Formula	Space group	Case	Theory	Remark	Calculated band gap [eV]	experiment
AlPdZrLi	F-43m, #216	-	DFT (PBEsol)	-	0.9	-
ZnSiO3	R3c	-	DD-r²SCANH	-	7.3	-
AlGa<sub>3</sub>As<sub>2</sub>Sb<sub>2</sub>	Pmm2, #25	-	HSEsol	-	0.8	-
BeTe	F-43m, #216	under +2.25% shear between [110] and [001]	revPBE0	-	3.3	unstrained BeTe (F-43m): band gap 2.8 eV (indirect)
Sc<sub>2</sub>Cu<sub>2</sub>STe<sub>3</sub>	C2, #5	(100) biaxial strain, ε = +1%	optPBE-vdW	-	0.0	-
TiZrGeSi<sub>3</sub>	C2, #5	-	rev-vdW-DF2	-	0.0	-
CsFr<sub>2</sub>H<sub>3</sub>	I4/mmm, #139	-	HSE06 hybrid DFT	-	2.9	-
ZrNi5	Cmmm	-	HISS	-	0.0	ZrNi5 (AuBe5 type, F-43m): band gap 0 eV (a metal, no gap)
ZnMgSeS	P1, #1	-	HSE06 hybrid DFT	-	2.9	-
SnTiHf	I4mm, #107	-	r2SCAN meta-GGA	-	0.0	-
ZrMnCoGe	F-43m	+1.5% biaxial strain in the (001) plane	WC	-	0.0	-
MoTi<sub>3</sub>Si<sub>2</sub>	P4/mmm, #123	-	HSE06 hybrid DFT	-	0.0	-
CuCN	R3m, #160	cell parameters taken from AgCN	TASK	-	3.7	-
rock-salt InAs	Fm-3m, #225	(001) biaxial strain, ε = +1%	HSE06 hybrid DFT	-	0.0	unstrained InAs (cubic, F-43m): band gap 0.35 eV (293 K)
La2C2N4IBr	Pm	-	HSE06 hybrid DFT	-	3.9	-
ZnO<sub>2</sub>	Pa-3, #205	(110) biaxial strain, ε = -0.5%	GW (G0W0@HSE06)	doubtful: the k-points may have missed a band edge, or a crossing of bands	5.6	ZnO2 (Pa-3): band gap 4.5 eV (nanostructure, optical measurement)